NbWGeSi3 (Cm)
functional: GGA-PBEsol
enthalpy of formation: -0.43 eV/atom

PbBi2Te4, sheet, two layers, parallel, Te over Te
functional: HSE06 hybrid DFT
calculated minimum direct band gap: 1.387 eV

Pt2NiPdSi2 (P-4m2), 2 + 2 superlattice
functional: MACE-MPA-0 (machine-learned potential)
enthalpy of formation: -0.64 eV/atom

2H-tungsten(IV) selenide (No. 194)
functional: r2SCAN+D3(BJ)
average high-frequency dielectric constant: 11.82
static refractive index n(0) averaged over directions: 3.438
measured: refractive index = 4.5

In3AlAs2P2 (Pmm2), 2 + 2 superlattice
functional: GGA-PBE
direction-averaged hole mass m<sub>h</sub> (harmonic mean): 0.084 m_0

Sb₂SSeTe, nanosheet, bilayer, 0° twist, Te atop Se
functional: HSE03
calculated electronic band gap: 0.44 eV

InScSTe<sub>2</sub>, ultrathin sheet
functional: PBE+D3(BJ)
remark: doubtful
ionization energy: 4.89 eV

CoRhNi<sub>2</sub>Cu<sub>2</sub> (No. 156), SL with (m, n) = (2, 2)
functional: GGA-PBE
net magnetic moment μ: 0.54 μB per atom

indium(II) sulfide, ultrathin sheet, 2L, parallel, top-layer S over bottom-layer In
functional: HSE06@PBE
electron affinity χ: 4.44 eV

CsSnBrI<sub>2</sub> perovskite (No. 123)
functional: PW91+SOC
remark: doubtful: it includes the strain energy of another functional's geometry
enthalpy of formation: -1.14 eV/atom

CrSiMo<sub>2</sub>N<sub>4</sub> (No. 187), SL with (m, n) = (1, 1)
functional: PW91
DOS within ~0.4 eV of E<sub>F</sub>: 0.486 states/eV per atom

rock-salt silver monochloride (No. 225)
functional: GGA-PBEsol
cell volume per atom: 20.2 Å³ per atom
measured: volume = 21.33 Å³/atom (diffraction)

Mn<sub>2</sub>CuCoGe<sub>2</sub> (No. 187)
functional: GGA-PBEsol
net magnetic moment μ: 0.97 μB per atom

Al2Ga2PAs2Sb (Cm), 2 + 2 superlattice
functional: GFN1-xTB (tight binding)
cell volume per atom: 23.5 Å³ per atom

PtAu (P-6m2)
functional: EAM (force field)
cell volume per atom: 16.1 Å³ per atom

CdZnSeS (Pmm2), 3 + 3 superlattice
functional: MACE-MPA-0 (machine-learned potential)
cell volume per atom: 24.9 Å³ per atom